We ran r2SCAN meta-GGA on Al6WO12 (R-3) (at 6 GPa) (remark: without LO-TO splitting) and found that its highest phonon wavenumber at q = 0 (without LO–TO splitting) is 922 cm⁻¹.

When Zr4CN (Cmmm) (biaxially strained by +1% in the (010) plane) is calculated with PET-OMAD-S (machine-learned potential) (remark: without LO-TO splitting), the highest phonon wavenumber at q = 0 (without LO–TO splitting) is 603 cm⁻¹.

We ran DFT (PBEsol) on AuNiO2 (R-3m) (remark: without LO-TO splitting) and found that its highest phonon wavenumber at q = 0 (without LO–TO splitting) is 570 cm⁻¹.

When Ba3NiO4 (R-3c) (uniaxially strained by -2.4% along [11-20]) is calculated with MACE-MPA-0+D3(BJ) (machine-learned potential) (remark: without LO-TO splitting), the highest phonon wavenumber at q = 0 (without LO–TO splitting) is 491 cm⁻¹.

We ran rVV10 on ZrSnBr8 (P2) (remark: without LO-TO splitting) and found that its highest phonon wavenumber at q = 0 (without LO–TO splitting) is 268 cm⁻¹.

We ran PBEsol0 on Cs2MoOF5 (I4mm) (remark: without LO-TO splitting) and found that its highest phonon wavenumber at q = 0 (without LO–TO splitting) is 998 cm⁻¹.

We ran SevenNet-0 (machine-learned potential) on AgAl2O3Cl (Cm) (remark: without LO-TO splitting) and found that its highest phonon wavenumber at q = 0 (without LO–TO splitting) is 848 cm⁻¹.

We ran rVV10 on SnSTe (R-3m) (remark: without LO-TO splitting) and found that its highest phonon wavenumber at q = 0 (without LO–TO splitting) is 264 cm⁻¹.

We ran MACE-MPA-0 (machine-learned potential) on BaSrPt2As2 (P-3m1) (remark: without LO-TO splitting) and found that its highest phonon wavenumber at q = 0 (without LO–TO splitting) is 162 cm⁻¹.

We ran PET-MAD-S 1.6 (machine-learned potential) on Mg3Cu2In (P4/mmm) (+1.5% biaxial strain in (001), no Poisson relaxation) (remark: without LO-TO splitting) and found that its highest phonon wavenumber at q = 0 (without LO–TO splitting) is 274 cm⁻¹.

We ran SevenNet-l3i5+D3(BJ) (machine-learned potential) on Sn3S2Se4 (P3m1) (remark: without LO-TO splitting) and found that its highest phonon wavenumber at q = 0 (without LO–TO splitting) is 298 cm⁻¹.

We ran r2SCAN meta-GGA on ScVN2 (R-3m) (on the lattice of ScTiN2) (remark: without LO-TO splitting) and found that its highest phonon wavenumber at q = 0 (without LO–TO splitting) is 617 cm⁻¹.

We ran HSE06 hybrid DFT on LaScTa2O8 (C2) (remark: without LO-TO splitting) and found that its highest phonon wavenumber at q = 0 (without LO–TO splitting) is 812 cm⁻¹.

When Ca2MgS3 (P-3m1) is calculated with DFT (PBEsol) (remark: without LO-TO splitting), the highest phonon wavenumber at q = 0 (without LO–TO splitting) is 342 cm⁻¹.

We ran DFT (PBEsol) on L12-ordered Fe3Pt (biaxially strained by -3% in the (111) plane) (remark: without LO-TO splitting) and found that its highest phonon wavenumber at q = 0 (without LO–TO splitting) is 316 cm⁻¹.

We ran DFT (PBEsol) on B7NP6 (I-4m2) (remark: without LO-TO splitting) and found that its highest phonon wavenumber at q = 0 (without LO–TO splitting) is 860 cm⁻¹.

When CdHgS2 (I-42d) is calculated with PET-OMAD-S (machine-learned potential) (remark: without LO-TO splitting), the highest phonon wavenumber at q = 0 (without LO–TO splitting) is 282 cm⁻¹.

When HgZn4Se3Te2 (Imm2) is calculated with Stillinger-Weber (force field) (remark: without LO-TO splitting), the highest phonon wavenumber at q = 0 (without LO–TO splitting) is 321 cm⁻¹.

We ran PBEsol+U on anti-CdI2-type Ti2O (P-3m1) (uniaxially strained by +2% along [1-100]) (remark: without LO-TO splitting) and found that its highest phonon wavenumber at q = 0 (without LO–TO splitting) is 473 cm⁻¹.

When CuAu-ordered CuGaS2 (P-4m2) is calculated with rVV10 (remark: without LO-TO splitting), the highest phonon wavenumber at q = 0 (without LO–TO splitting) is 319 cm⁻¹. Experimentally, CuGaS2 (chalcopyrite, I-42d) has a highest zone-centre phonon of 372 cm⁻¹ (Raman spectroscopy).

When Li2GeSe3 (Imm2) is calculated with DFT (PBEsol) (remark: without LO-TO splitting), the highest phonon wavenumber at q = 0 (without LO–TO splitting) is 364 cm⁻¹.

When YZrGe (P4/nmm) is calculated with PET-OMAD-S (machine-learned potential) (remark: without LO-TO splitting), the highest phonon wavenumber at q = 0 (without LO–TO splitting) is 225 cm⁻¹.

When GeO2 (C222_1) is calculated with r2SCAN meta-GGA (remark: without LO-TO splitting), the highest phonon wavenumber at q = 0 (without LO–TO splitting) is 1069 cm⁻¹. Measurements on GeO2 (rutile, P42/mnm) find a highest zone-centre phonon of 870 cm⁻¹ (single crystal, nonpolarized backscattering Raman).

We ran HSE06 hybrid DFT on NiAu3 (P4/mmm) (-4.5% biaxial strain in (001), no Poisson relaxation) (remark: without LO-TO splitting) and found that its highest phonon wavenumber at q = 0 (without LO–TO splitting) is 256 cm⁻¹.